Task: estimate the DFT-r2SCAN result for Ca3Pd2 (R-3).
Answer: enthalpy of formation -0.62 eV per atom

Q: What does HSE06+D3 give for SbTeI (R3m)?
A: The enthalpy of formation is -0.22 eV per atom.
Experimentally, SbTeI (C2/m) has a formation enthalpy of -55.9 kJ/mol (at 298 K, by electromotive force measurements).

Task: estimate the DFT-r2SCAN result for Ca1 Si1 Zn1 (I41md, no. 109).
Answer: enthalpy of formation -0.46 eV per atom

Q: What does DFT-r2SCAN give for ScZr3S6 (C2/m)?
A: The enthalpy of formation is -1.94 eV per atom.

Task: estimate the DFT-HSE06 result for wollastonite-1A (CaSiO3).
Answer: enthalpy of formation -3.14 eV per atom
In experiments on CaSiO3 (P-1), the formation enthalpy is -1635 kJ/mol (298 K, Kubaschewski's thermochemical tables).

Task: estimate the DFT-r2SCAN result for Ag1 S2 Sc1 (P3121, no. 152).
Answer: enthalpy of formation -1.43 eV per atom

Task: estimate the DFT-r2SCAN result for C2 Sc1 Ta1 (R-3m, no. 166).
Answer: enthalpy of formation -0.83 eV per atom

Q: What does DFT-r2SCAN give for B4 Ho1 Sc1 (Pmmm, no. 47)?
A: The enthalpy of formation is -0.77 eV per atom.

Q: What does DFT-r2SCAN give for B2 Co2 La1 (I4/mmm, no. 139)?
A: The enthalpy of formation is -0.44 eV per atom.

Task: estimate the DFT-r2SCAN result for Se1 Th1 Tl1 (P4/nmm, no. 129).
Answer: enthalpy of formation -1.14 eV per atom

Task: estimate the DFT-r2SCAN result for Br1 N3 Rb2 (I4/mmm, no. 139).
Answer: enthalpy of formation -0.77 eV per atom

Q: What does DFT-r2SCAN give for F6 Mg1 Po1 (R-3, no. 148)?
A: The enthalpy of formation is -2.88 eV per atom.

Q: What does r2SCAN+rVV10 give for Th2Sb2AsS (P21/m)?
A: The enthalpy of formation is -1.42 eV per atom.

Task: estimate the r2SCAN+rVV10 result for Ba1 Hg1 Rb2 Sb2 (Pmc21, no. 26).
Answer: enthalpy of formation -0.74 eV per atom

Task: estimate the r2SCAN+rVV10 result for As2 Ge2 Te1 (Cc, no. 9).
Answer: enthalpy of formation 0.00 eV per atom

Task: estimate the DFT-r2SCAN result for Na1 Pb2 S4 Sb1 (Fmm2, no. 42).
Answer: enthalpy of formation -0.72 eV per atom